First-principles data

formula & symmetry & system & method & result & experiment \\
\hline
chalcopyrite-type zinc tin antimonide & - & 4 GPa & SCAN & mean atomic volume 29.0 Å³ per atom & - \\
Sc2O3 & R-3 & - & rigid-ion Morse (force field) & mean atomic volume 12.4 Å³ per atom & Sc2O3 (Ia-3): volume 11.89 Å³/atom (296 K, diffraction) \\
ordered Zr0.25Ti0.75Si2 & No. 21 & ε_[100] = +2%, uniaxial & PBE & average DOS within approximately ±0.4 eV of the Fermi level 0.349 states/eV per atom & - \\
Hf2Nb2Mo2C5 & No. 8 & +1.6% (001) biaxial strain, out-of-plane dimension fixed & r²SCAN & average distance from each atom to its closest neighbor 2.127 Å; smallest first-neighbour distance of niobium 2.103 Å; longest Nb–X distance (X = first-shell neighbor) 2.340 Å & - \\
ordered Ta0.25Nb0.75S2 & No. 10 & +1% isotropic strain within the (001) plane & PBE+D3(BJ) & average DOS within approximately ±0.4 eV of the Fermi level 0.496 states/eV per atom; strain energy 2.018 meV per atom; mean in-plane stress σ∥ (positive = tensile) 1.845 GPa & - \\
ordered SrGa1.5Al2.5 & No. 3 & ε_[001] = -2.4%, uniaxial & TPSS & average DOS within approximately ±0.2 eV of the Fermi level 0.222 states/eV per atom & - \\
chalcopyrite silver aluminum selenide & No. 122 & -1.5% isotropic strain within the (100) plane & PBE & c 10.96 Å; ρ_calc 4.867 g/cc; average distance from each atom to its closest neighbor 2.479 Å; smallest first-neighbour distance of silver 2.668 Å; longest Ag–X distance (X = first-shell neighbor) 2.671 Å; strain component in the direction normal to (100) 1.896 % & unstrained AgAlSe2 (chalcopyrite, I-42d): a = 5.968, c = 10.77 Å (298 K), density 5.07 g/cm³ (X-ray) \\
SnSrHf2O6 & No. 123 & 12 GPa & PBE & mean atomic volume 13.2 Å³ per atom & - \\
fct iron platinum & - & +1.5% isotropic strain within the (001) plane & optB88-vdW & mean atomic volume 14.3 Å³ per atom & unstrained FePt (P4/mmm): volume 13.80 Å³/atom (diffraction) \\
D022 vanadium trialuminide & - & - & PW91 & mean atomic volume 14.8 Å³ per atom & - \\
Ga5AlP6 & No. 21 & +2.4% isotropic strain within the (001) plane & r²SCAN & directional harmonic mean hole mass ⟨1/mh*⟩⁻¹ 0.247 mₑ; strain energy 10.35 meV per atom; mean in-plane stress σ∥ (positive = tensile) 3.306 GPa & - \\
HfVO4 & P-4m2 & - & r²SCAN & ΔHf -3.10 eV atom⁻¹ & - \\
hcp lithium & No. 194 & - & PBEsol & ρ_calc 0.575 g/cc; average distance from each atom to its closest neighbor 3.047 Å; unit-cell parameter a 3.052 Å; c 4.972 Å; minimum distance from Li to any other atom 3.047 Å & density 0.544 g/cm³ (hcp, 78 K, X-ray diffraction), a = 3.08 Å (hcp, 78 K, structure assignment uncertain) \\
AuIn4 & No. 68 & +1% isotropic strain within the (010) plane & r²SCAN & unit-cell parameter a 6.494 Å; unit cell dimension b 11.91 Å; c 6.491 Å; ρ_calc 8.680 g/cc; average distance from each atom to its closest neighbor 2.867 Å; smallest first-neighbour distance of gold 2.867 Å & - \\
MoRuSe2Te2 & No. 10 & 4 GPa & rVV10 & average DOS within approximately ±0.2 eV of the Fermi level 0.416 states/eV per atom & - \\
FeNi5 & No. 164 & 4 GPa & PBE & net magnetic moment μ 0.94 μ_B/atom & - \\
GaB2N2P & No. 156 & 15 GPa & LDA & CBM effective mass 0.40 mₑ & - \\
Ga2InAsSb2 & No. 156 & - & AM05 & average DOS within approximately ±0.2 eV of the Fermi level 0.071 states/eV per atom & - \\
Pb2ZrSnO6 & Amm2 & -3% biaxial strain in the (100) plane & r²SCAN & mean atomic volume 13.7 Å³ per atom & - \\
hexagonal close-packed lanthanum & - & initial structure: hcp & rSCAN & average DOS within approximately ±0.2 eV of the Fermi level 1.789 states/eV per atom; Fermi velocity averaged over the Fermi surface 3.831 10⁵ m/s & - \\
ordered W0.75Mo0.25Se2 & No. 44 & -1% isotropic strain within the (001) plane & LDA & directional harmonic mean hole mass ⟨1/mh*⟩⁻¹ 0.806 mₑ & - \\
tungsten diselenide (WSe2) & - & atomically thin sheet & revPBE & IP 5.01 eV & - \\
TaVCN & No. 160 & - & PBEsol & ρ_calc 10.89 g/cc; average distance from each atom to its closest neighbor 2.100 Å; unit-cell parameter a 3.038 Å; c 14.76 Å; mean V-site bond distance (CN = 6) 2.118 Å & - \\
In5Ga3 & Pmmm & - & PET-MAD-S 1.6 (machine-learned potential) & mean atomic volume 23.2 Å³ per atom & - \\